Calculated properties

| Compound | Space group | System | Functional | Remark | Result | experimental value |
|---|---|---|---|---|---|---|
| ZrSnSe4 | P2/m | - | LDA | - | ΔH_f -0.8 eV/atom | - |
| ZrTi2N3 | Immm | (001) surface, 18.6 Å film | PBE | - | ⟨d_NN⟩ 2.122 angstrom; extent of the slab's atomic coordinates along the surface normal 16.98 angstrom; separation of the closest pair of atoms 2.020 angstrom | - |
| CaCuP | P63/mmc | Hg-on-Cu substitution (HgCu), site fraction 1/8 | r²SCAN | - | density of electronic states g(E) within roughly 0.4 eV on either side of the Fermi level 0.272 states/eV per atom | - |
| SnGeBi4Te8 | C2/m | 2D sheet, 2-layer | HSE06@PBE | - | calculated energy gap 0.9 eV | - |
| NbWS3Se | P3m1 | neutral W interstitial, 24-atom cell | GFN1-xTB (tight binding) | - | density of electronic states g(E) within roughly 0.4 eV on either side of the Fermi level 0.466 states/eV per atom | - |
| Sc2BC2 | I4/mmm | Zr-on-Sc substitution (ZrSc), site fraction 1/10 | LDA | - | density of electronic states g(E) within roughly 0.4 eV on either side of the Fermi level 0.351 states/eV per atom | - |
| ordered VSe0.5S0.5 | Pmmn | - | SevenNet-0 (machine-learned potential) | - | isotropic shear modulus μ (Hill approximation) 45.10 GPa; Young's modulus (Voigt–Reuss–Hill average) 117.0 GPa | - |
| ordered AlTe0.5Se0.5 | P-6m2 | - | r2SCAN+D4 | - | electron effective mass 0.48 m_0 | - |
| stishovite (silica) | - | (110) facet, t_film = 14.7 Å | PBE | - | valence band maximum below the vacuum level 7.8 eV | SiO2 (amorphous): ionisation energy = 9.4 eV |
| Ti3Mo4 | C2/m | (110) facet, t_film = 4.2 Å | PBE | - | ⟨d_NN⟩ 2.456 angstrom; extent of the slab's atomic coordinates along the surface normal 2.828 angstrom; separation of the closest pair of atoms 2.443 angstrom | - |
| thallium antimony telluride | R-3m | - | PBE | - | volume per atom 35 Å3/atom | volume = 32.93 Å³/atom (diffraction) |
| WMoS2Te2 | Cm | 2D sheet, 2-layer | r2SCAN+D3(BJ) | - | ⟨d_NN⟩ 2.503 angstrom; distance between the outermost atomic planes 10.59 angstrom; mean spacing of neighbouring layers 6.905 angstrom | - |
| potassium hexachlorotungstate(IV) | Fm-3m | - | r²SCAN | - | density of electronic states g(E) within roughly 0.4 eV on either side of the Fermi level 0.803 states/eV per atom; highest Γ-point phonon frequency of the simulation cell 359.8 1/cm | - |
| Si3GeSn2 | I-4m2 | - | HSEsol | - | calculated direct band gap 0.799 eV | - |
| ordered Hf0.75Zr0.25O2 | Pmm2 | neutral missing Hf atom (VHf) (site 2 of 2), 24 atoms per supercell, pure elements as reference | PBE | doubtful: it includes the strain energy of another functional's geometry | E_f 16.0 eV | - |
| Te8Se | C2 | (100) facet, t_film = 7.4 Å | PBEsol | - | valence band maximum below the vacuum level 4.9 eV | - |
| Hf3Co2RuB3 | Amm2 | - | LDA | doubtful: the average over energy may be far from the value at the Fermi level itself, and can even change the other way | density of electronic states g(E) within roughly 0.4 eV on either side of the Fermi level 0.387 states/eV per atom | - |
| HfZrTi2O8 | C222 | - | PBE | - | ΔH_f -3.2 eV/atom | - |
| 4H-tin disulfide | P63mc | 2D sheet, 2-layer | PBE+D3(BJ) | - | cleavage energy E_cl 0.3 J m-2 | - |
| InGaAl2N4 | Pm | neutral interstitial O (O_{i}), 32 atoms per supercell, pure elements as reference | MACE-MPA-0 (machine-learned potential) | - | E_f 0.2 eV | - |
| tetradymite-type Sb2SeTe2 | R-3m | 2D sheet, 2-layer | r2SCAN+D3(BJ) | - | valence band maximum below the vacuum level 4.8 eV | - |
| TaMo4 | Fmmm | (010) facet, t_film = 6.7 Å | LDA | - | ⟨d_NN⟩ 2.666 angstrom; extent of the slab's atomic coordinates along the surface normal 4.635 angstrom; separation of the closest pair of atoms 2.628 angstrom | - |
| SnPbSSe | Pmc21 | - | rVV10 | - | lattice parameter a 4.272 angstrom; lattice constant b 4.392 angstrom; c-axis length 11.95 angstrom | - |
| TaNb2CN2 | Immm | (001) surface, 14.0 Å film | r²SCAN | - | electron work function 3.3 eV | - |